Computed values

Compound & Space group & Case & observed & Functional & Remark & Result \\
\hline
Al3Ru3Ti2 & P-4m2 & - & - & PBEsol & - & DOS near EF (about ±0.2 eV) 0.501 states/eV per atom \\
AlRu2W & Fm-3m & - & - & PBE & - & DOS near EF (about ±0.2 eV) 1.019 states/eV per atom; mean magnitude of the group velocity on the Fermi surface 2.471 10⁵ m/s; orientationally averaged unscreened plasma frequency 3.963 eV; ⟨ρλ⟩ (orientational average) 9.239 10⁻¹⁶ Ω m²; Hill shear modulus 46.86 GPa; Young's modulus E in the Hill approximation 132.6 GPa \\
AlRuBi2O6 & R-3 & - & - & PBE+U & - & DOS near EF (about ±0.2 eV) 0.454 states/eV per atom; degree of spin polarisation around EF -78.99 %; largest atomic spin magnetic moment 0.625 μB \\
LiPtIn2 & Fm-3m & - & - & PBE & - & DOS near EF (about ±0.2 eV) 0.251 states/eV per atom; mean magnitude of the group velocity on the Fermi surface 10.68 10⁵ m/s; Hill shear modulus 29.71 GPa; Young's modulus E in the Hill approximation 79.66 GPa; single-crystal elastic constant C11 100.7 GPa; single-crystal elastic constant C12 74.63 GPa \\
fcc Sn & - & - & - & r²SCAN & - & DOS near EF (about ±0.2 eV) 0.507 states/eV per atom; mean magnitude of the group velocity on the Fermi surface 15.73 10⁵ m/s \\
TaNbC2 & P-6m2 & +1.6% biaxial strain in the (0001) plane & - & PBEsol & - & DOS near EF (about ±0.2 eV) 0.435 states/eV per atom; mean magnitude of the group velocity on the Fermi surface 6.261 10⁵ m/s; ΔE vs. the undeformed cell 10.62 meV atom⁻¹; average in-plane normal stress (+ tensile, − compressive) 8.639 GPa \\
Sn4SSeTe2 & Pm & on the lattice of Ge4SSeTe2 & - & LDA & doubtful & DOS near EF (about ±0.2 eV) 0.067 states/eV per atom \\
Au2Mn & I4/mmm & - & ordered moment 3.5 μB (for Mn) & AM05 & - & DOS near EF (about ±0.2 eV) 0.330 states/eV per atom; mean magnitude of the group velocity on the Fermi surface 7.854 10⁵ m/s; degree of spin polarisation around EF -7.66 %; largest atomic spin magnetic moment 3.999 μB \\
AlBaSi & P-6m2 & -1.5% biaxial strain parallel to (0001), zero out-of-plane strain & - & AM05 & - & DOS near EF (about ±0.2 eV) 0.585 states/eV per atom; mean magnitude of the group velocity on the Fermi surface 4.133 10⁵ m/s; ΔE vs. the undeformed cell 6.248 meV atom⁻¹; average in-plane normal stress (+ tensile, − compressive) -2.522 GPa \\
cubic LaFeO3 & Pm-3m & at 5 GPa & - & PBE & - & DOS near EF (about ±0.2 eV) 0.496 states/eV per atom; degree of spin polarisation around EF -63.65 % \\
ordered Ta0.5Nb0.5Si & R-3m & under an applied pressure of 5 GPa & - & r²SCAN & - & DOS near EF (about ±0.2 eV) 0.555 states/eV per atom \\
Zr2AlC MAX phase & P63/mmc & - & - & r2SCAN+rVV10 & - & DOS near EF (about ±0.2 eV) 0.305 states/eV per atom \\
AlAuY2Te5 & P3m1 & (10-10) in-plane biaxial strain of +1.6% & - & rev-vdW-DF2 & - & DOS near EF (about ±0.2 eV) 0.239 states/eV per atom; ΔE vs. the undeformed cell 2.117 meV atom⁻¹; average in-plane normal stress (+ tensile, − compressive) 0.748 GPa \\
Cu6PtCo & P-6m2 & - & - & PBE & - & DOS near EF (about ±0.2 eV) 0.830 states/eV per atom; degree of spin polarisation around EF -59.55 %; largest atomic spin magnetic moment 1.447 μB \\
Cu2Li & P-3m1 & constrained to the LiAg2 lattice & - & PBE & - & DOS near EF (about ±0.2 eV) 0.351 states/eV per atom; mean magnitude of the group velocity on the Fermi surface 8.980 10⁵ m/s \\
PbSnSbBi & R3m & at 0.5 GPa & - & PBE & - & DOS near EF (about ±0.2 eV) 0.540 states/eV per atom; mean magnitude of the group velocity on the Fermi surface 6.740 10⁵ m/s \\